DFT results

HSE06@PBE predicts that trigonal GaInN2 (P3m1, #156) has a calculated smallest direct gap of 1.474 eV. Measurements on In0.5Ga0.5N (alloy, wurtzite, P63mc) find a band gap of 1.75 eV (film, 295 K, optical absorption). HSE06 predicts that orthorhombic Ba2O6TiZr (Pmm2, #25) (under biaxial strain of +1% in the (010) plane) has a calculated smallest direct gap of 4.288 eV. HSE06@PBE gives monoclinic Ge2HfN4 (Pm, #6) (under biaxial strain of +3% in the (010) plane) a calculated smallest direct gap of 2.454 eV. PBE+D3(BJ) gives trigonal Ga2SSe (P3m1, #156) (at a pressure of 4.5 GPa) a calculated smallest direct gap of 1.268 eV. LDA gives trigonal S3SeSnZr (P3m1, #156) a calculated smallest direct gap of 1.051 eV. HSEsol predicts that cubic Ag3Li4NaS4 (P-43m, #215) has a calculated smallest direct gap of 2.022 eV. PBE+D3(BJ) predicts that monoclinic CdO4Zn3 (Cm, #8) has a calculated smallest direct gap of 0.468 eV. Measurements on CdO4Zn3 (alloy, P63mc) find a band gap of 2.46 eV (film, near-band-edge luminescence). HSE06@PBE gives Ge5SiN8 (I-4) (+2% biaxial strain in the (001) plane, other dimensions held) a calculated smallest direct gap of 3.347 eV. PBE gives WMoS4 (P-6m2) (-1% biaxial strain in the (0001) plane) a calculated smallest direct gap of 1.668 eV. Experiment gives unstrained WMoS4 (alloy, P63/mmc) a smallest direct gap of 1.85 eV (photoluminescence). GW (G0W0 from LDA) predicts that Janus SSeSn (under biaxial strain of -0.75% in the (0001) plane) has a calculated smallest direct gap of 1.700 eV. LDA predicts that CLYC (cesium lithium yttrium chloride) (at a pressure of 1.5 GPa) has a calculated smallest direct gap of 4.645 eV. Measurements on Cs2LiYCl6 (Fm-3m) at ambient pressure find a band gap of 7.5 eV (estimate from optical spectroscopy). HSE06 gives rhombohedral Br3Cl3Sc2 (R3, #146) a calculated smallest direct gap of 4.644 eV. GW (G0W0 from PBE) predicts that cubic rubidium magnesium fluoride has a calculated smallest direct gap of 11.37 eV. r2SCAN predicts that tetragonal HfO8Ti2Zr (I-4m2, #119) has a calculated smallest direct gap of 3.994 eV. HSE06@PBE gives trigonal BiGaO4 (P3121, #152) a calculated smallest direct gap of 2.408 eV. PBEsol gives NaCl-type strontium selenide (+1.2% uniaxial deformation along [001]) a calculated smallest direct gap of 2.625 eV. When unstrained SrSe (NaCl type, Fm-3m) is measured, the smallest direct gap is 4.47 eV (single crystal, 2 K, direct gap at X point). HSE06@PBE predicts that orthorhombic Ge2SSe (Amm2, #38) has a calculated smallest direct gap of 1.178 eV. When Ge2SSe (alloy, Pnma) is measured, the smallest direct gap is 1.38 eV (polarised absorption and photoreflectance). HSE06 predicts that trigonal HfO9Sr3Ti2 (P-3m1, #164) has a calculated smallest direct gap of 4.030 eV. PBE+D3 gives beta-Si3N4 (P63/m) (-1.6% biaxial strain in the (0001) plane) a calculated smallest direct gap of 4.211 eV. In the lab, unstrained Si3N4 (c (cubic), Fd-3m) shows a band gap of 4.8 eV. GW (G0W0 from PBE) predicts that tetragonal CsNaS (P4/nmm, #129) has a calculated smallest direct gap of 3.888 eV. r2SCAN gives LuScInN3 (Imm2) a calculated smallest direct gap of 2.123 eV. PBE0 predicts that scheelite-type lutetium orthovanadate has a calculated smallest direct gap of 4.884 eV. In experiments on LuVO4 (I41/amd), the optical gap is 3.76 eV (at an unstated temperature, by optical absorption, on a single crystal). rSCAN predicts that orthorhombic Ba2O6ScTa (Pmm2, #25) (-1.5% uniaxial deformation along [100]) has a calculated smallest direct gap of 2.035 eV. Experimentally, unstrained Ba2O6ScTa (Fm-3m) has a band gap of 4.66 eV (powder, diffuse reflectance). PBEsol gives orthorhombic NbO10Ta3 (Amm2, #38) (under biaxial strain of -0.8% in the (001) plane) a calculated smallest direct gap of 2.816 eV.